cubic FeGaPb intermetallic in F-43m | DFT-LDA (remark: not the ground state) | density of states within about 0.2 eV of the Fermi energy: 1.339 states/eV per atom | average electron speed at the Fermi level: 2.801 10⁵ m/s | spin polarization near E_F: -54.99 % | largest local magnetic moment (spin contribution): 1.247 μB
monoclinic copper hafnium sulfide Cu2HfS3 in C2/m | rev-vdW-DF2 (remark: doubtful: it includes the strain energy of another functional's geometry) | E_form: -0.98 eV atom⁻¹
trigonal Sn2Cd4SeTe5 in P3m1 | r²SCAN | arithmetic mean of the Voigt and Reuss shear moduli: 23.31 GPa | E_VRH: 60.83 GPa | stiffness matrix element C11: 82.03 GPa | stiffness matrix element C12: 37.09 GPa | stiffness matrix element C13: 37.52 GPa | stiffness matrix element C33: 79.46 GPa
CsYSe2 in R3m | DFT-LDA | m_h* (harmonic average over directions): 0.500 m0
monoclinic Ga4TeSeS2 in Cm, (100) biaxial strain, ε = +1% | HSE06+D3(BJ) | computed minimum direct band gap: 1.462 eV | E_strain: 1.798 meV/atom | avg. in-plane stress (+ = tension): 1.184 GPa
Sc2Se3 in Immm, +1% uniaxial strain along [010], other dimensions held | PET-OMat-S (machine-learned potential) | frequency of the lowest Γ-point optical mode (negative values denote imaginary frequencies): 60.02 cm^-1
Cu2Sc2STe3 in C2, +0.5% biaxial strain in the (100) plane | r²SCAN+D3(BJ) | E_strain: 0.346 meV/atom | avg. in-plane stress (+ = tension): 0.485 GPa
cubic HfZnNiAl intermetallic in F-43m | MS-PBEl | volume: 14.7 A^3/atom
cubic MgYScIn intermetallic in F-43m | HSE | E_form: -0.38 eV atom⁻¹
orthorhombic Y2NiAg intermetallic in Amm2, under +6.75% shear between [001] and [100] | HSE | density of states within about 0.2 eV of the Fermi energy: 0.526 states/eV per atom | average electron speed at the Fermi level: 4.778 10⁵ m/s | E_strain: 8.240 meV/atom | shear stress σ_s: 1.707 GPa
WC-type niobium mononitride | OFR2 | volume: 10.8 A^3/atom; vs experimental value: volume = 10.44 Å³/atom (diffraction)
triclinic Al3InP2AsSb in P1 | GFN1-xTB (tight binding) | volume: 22.7 A^3/atom